Computed values

Crystal; Symmetry; System; observed; Method; Magnetic moment [μB/atom]
Heusler MnCo2Si; Fm-3m; P = 7.5 GPa; MnCo2Si (L2_1 full Heusler, Fm-3m) at ambient pressure: saturation moment per atom = 1.268 μB (4 K, neutron diffraction); DFT (PBE); 1.25